Within DFT-PBEsol, ordered Hf₀.₂₅Zr₀.₇₅O₂ (space group P1, No. 1) is found to have a calculated band-gap energy of 3.63 eV. Within PBE+U, RuFeP₆O₁₈ (space group P-1, No. 2) is found to have a lattice parameter a of 5.155 Å, a cell length b of 7.182 Å and a c lattice constant of 10.57 Å. Within HSE06@PBE, ordered In₀.₅Al₀.₅P (space group P3m1, No. 156) (+1% strain applied along the [1-100] axis) is found to have a calculated direct gap E_g,dir of 2.072 eV. When In0.5Al0.5P (alloy, F-43m) is measured, the smallest direct gap is 2.61 eV (film, 6e+17 carriers per cm³, p-type cladding layer in laser structure, photoreflectance). GaAlAs2 (space group P3m1) was studied in DFT-PBE, where its lattice parameter a equals 4.050 Å, its c lattice constant equals 6.663 Å, its volumetric mass density equals 4.326 g/cm3 and its mean nearest-neighbour distance equals 2.483 Å. L12 ScGa₃ (space group Pm-3m, No. 221) (at the lattice parameters of ScAl₃) was studied in DFT-r2SCAN, where its bulk modulus K equals 79 GPa. Within DFT-r2SCAN, L21 Ru₂FeSi is found to have a DOS within ~0.2 eV of E_F of 0.453 states/eV per atom, an average Fermi velocity of 4.172 10⁵ m/s, a spin polarization around the Fermi energy of 74.51 % and a maximum site-projected spin moment of 3.192 μB. Experiment gives it an ordered moment of 3.7 μB (Heusler, L21/B2, for Fe, 4.2 K). Within DFT (LDA), Ag (space group Fm-3m) is found to have a C44 of 58.25 GPa, a Poisson's ratio (Hill) of 0.374, a longitudinal acoustic velocity (polycrystalline average) of 4.122 km s⁻¹, a v_t (polycrystal) of 1.847 km s⁻¹ and a θ_D from the mean sound velocity of 246.0 K. Experiment gives Ag (Fm-3m) a C44 of 46.1 GPa (A1, single crystal, 298 K, adiabatic), a Poisson's ratio of 0.37 (fcc), a longitudinal speed of sound of 3704 m/s (isotropic, derived from tabulated elastic moduli), a transverse speed of sound of 1610 m/s, or 1.61 km/s (298 K) and a Debye temperature of 225 K (compiled low-temperature limit). Within DFT-r2SCAN, the molybdenum manganese germanide MoMn₃Ge₄ (space group R3, No. 146) is found to have a magnetization M of 1.00 Bohr magnetons per atom. the tantalum vanadium oxide Ta₃VO₁₀ (space group Pm, No. 6) (10 GPa) was studied in GLLB-SC, where its calculated direct gap E_g,dir equals 3.155 eV. A sheet of ZrTiTe4 (+2.4% biaxial strain in its plane) was studied in r2SCAN+D3(BJ)-ATM, where its total energy per atom referenced to zero strain equals 10.16 meV atom⁻¹ and its avg. in-plane σ_2D (tension > 0) equals 1.471 N/m. Within RPBE, an atomically thin sheet of BP is found to have an EA of 4.10 eV. Cr3Te4 (space group C2/m) (no spin) was studied in DFT-HSE06, where its calculated band-gap energy equals 0.00 eV. Within rigid-ion Morse (force field), rutile GeO₂ (space group P4₂/mnm, No. 136) (+1.5% isotropic strain within the (001) plane) is found to have a cell volume per atom of 9.6 Å³/atom. As measured, unstrained GeO2 (P42/mnm) has a volume of 9.26 Å³/atom (diffraction). Within PET-MAD-S 1.6 (machine-learned potential), ordered Ga₀.₆Al₀.₄N (space group I-4m2, No. 119) (+1% strain applied along the [001] axis) is found to have a cell volume per atom of 11.0 Å³/atom. Within DFT (LDA), ordered Sn₀.₂Si₀.₃Ge₀.₅ (space group Imm2, No. 44) (+3% strain applied along the [010] axis) is found to have a total energy per atom referenced to zero strain of 7.940 meV atom⁻¹ and a uniaxial tensile stress (negative in compression) of 3.619 GPa. Within DFT-PBEsol, tetragonal BaTiO₃ (space group P4mm, No. 99) (-1% isotropic strain within the (001) plane) is found to have a lattice parameter a of 3.920 Å, a c lattice constant of 4.091 Å, a volumetric mass density of 6.161 g/cm3, a mean nearest-neighbour distance of 2.076 Å, a d_min(Ti–first shell) of 1.840 Å and a d_max from Ti to its first coordination shell of 2.251 Å. In the lab, unstrained BaTiO3 (tetragonal, P4mm) shows a = 3.98, c = 4.018 Å and a density of 5.9988 g/cm³ (single crystal, 298 K). ZnSnPAs (space group Pmm2, No. 25) (+1% strain applied along the [010] axis) was studied in PET-OMat-S (machine-learned potential) (remark: without LO-TO splitting), where its ω_max(Γ) equals 299 cm-1. Within SevenNet-0 (machine-learned potential), the potassium rubidium bismuth iodide K₂RbBiI₆ (space group Fm-3m, No. 225) is found to have a cell volume per atom of 54.7 Å³/atom. Within DFT-PBE, the lanthanum silver silicide LaAg₃Si₂ (space group P6/mmm, No. 191) is found to have a DOS within ~0.2 eV of E_F of 0.439 states/eV per atom. Within DFT-PBEsol, Sr₃Co₂O₅Cl₂ (space group I4/mmm, No. 139) is found to have a DOS within ~0.4 eV of E_F of 0.561 states/eV per atom and a spin polarization around the Fermi energy of -66.94 %. Within DFT-PBEsol, the indium gallium aluminum nitride In₂Ga₃AlN₆ (space group P3m1, No. 156) is found to have a calculated direct gap E_g,dir of 0.532 eV. Within RPBE, the rubidium molybdenum iodide Rb₃MoI₆ (space group Fm-3m, No. 225) (15 GPa) is found to have a magnetization M of 0.30 Bohr magnetons per atom. Within PET-MAD-S 1.6 (machine-learned potential), PbCd₂SSe₂ (space group P-3m1, No. 164) (+2.4% isotropic strain within the (0001) plane) is found to have a cell volume per atom of 24.6 Å³/atom. Within SevenNet-l3i5 (machine-learned potential), LaTi2BiO6 (space group Cm) is found to have a cell volume per atom of 12.8 Å³/atom.